Computed values

We ran LAK on rhombohedral perovskite cesium germanium iodide and found that its formation energy is -0.88 eV per atom.
When zinc blende cadmium sulfide [F-43m] is calculated with revPBE, the elastic constant C33 is 62.0 GPa, the elastic constant C44 is 25.4 GPa and the elastic constant C66 is 25.4 GPa.
In the lab, RbBr (Fm-3m) shows a band gap of 7.7 eV (single crystal). We ran vdW-DF3-opt2 on rock salt rubidium bromide [Fm-3m] and found that its calculated least direct gap is 4.10 eV.
When B2 TiCo is calculated with revPBE+D3, the magnetic moment is 0.42 μB per atom.
In experiments on ScCl3 (R-3), a = 6.38, c = 17.78 Å (α-TiCl3 type, X-ray diffraction). We ran PBE+D3 on rhombohedral scandium chloride (ScCl3) [R-3] and found that its lattice constant a is 6.351 Å and its lattice constant c is 17.708 Å.
Experimentally, TlTiO(PO4) (Pna21) has a = 12.906, b = 6.468, c = 10.519 Å (293 K, diffraction, on the paper's own axes). When KTP-type thallium titanyl phosphate is calculated with DFT-r2SCAN, the lattice constant a is 12.955 Å, the lattice constant b is 6.502 Å and the lattice constant c is 10.562 Å.
When Ti3SiC2 (P63/mmc) is measured, the volume is 12.06 Å³/atom (diffraction). When titanium silicon carbide MAX phase is calculated with BEEF-vdW, the volume is 12.0 Å³ per atom.
Measurements on PbMoO4 (I41/a) find a formation enthalpy of -1051.9 kJ/mol, or -1.817 eV/atom (wulfenite, 298.15 K). When wulfenite (lead molybdate) [I41/a] is calculated with DFT (LDA), the formation energy is -2.06 eV per atom.
When Cu (Fm-3m) is measured, a = 3.608 Å (fcc, 293 K). We ran r2SCAN0 on cubic copper (Cu) [Fm-3m] and found that its lattice constant a is 3.596 Å.
When monoclinic europium(III) tungstate (Eu2W3O12) [C2/c] is calculated with BLYP, the lattice constant a is 7.897 Å, the lattice constant b is 11.843 Å, the lattice constant c is 11.794 Å and the cell angle β is 109.84 degrees.
In experiments on NiS (R3m), a = 9.616, c = 3.152 Å (millerite, 298 K, X-ray diffraction). We ran revPBE+D3 on millerite (nickel(II) sulfide) [R3m] (remark: D3 may have made this false) and found that its lattice constant a is 9.413 Å and its lattice constant c is 3.097 Å.
Experimentally, ZrSiO4 (I41/amd) has a C33 of 490.8 GPa (single crystal, 295 K, adiabatic), a C44 of 113.6 GPa (ultrasonic pulse superposition and phase comparison) and a C66 of 49 GPa (single crystal, 295 K, adiabatic). When zircon (ZrSiO4) is calculated with BLYP, the elastic constant C33 is 425 GPa, the elastic constant C44 is 97.3 GPa and the elastic constant C66 is 48.0 GPa.
Experiment gives Nd10OSe14 (I41/acd) a = 15.598, c = 20.629 Å (293 K, diffraction). When Nd10OSe14 [I41/acd] is calculated with PBE0, the lattice constant a is 15.685 Å and the lattice constant c is 20.749 Å.
In experiments on Zr2Ni (I4/mcm), a = 6.49, c = 5.27 Å (CuAl2 type). We ran DFT (LDA) on CuAl2-type Zr2Ni and found that its lattice constant a is 6.368 Å and its lattice constant c is 5.076 Å.
When hausmannite (manganese(II,III) oxide) is calculated with DFT-HSE06, the elastic constant C33 is 161 GPa, the elastic constant C44 is 56.4 GPa and the elastic constant C66 is 27.2 GPa.
When orthorhombic ScSI [Pmmn] (r2SCAN+rVV10 optimized structure) is calculated with DD-RSH-CAM with spin-orbit coupling, the calculated least direct gap is 3.25 eV.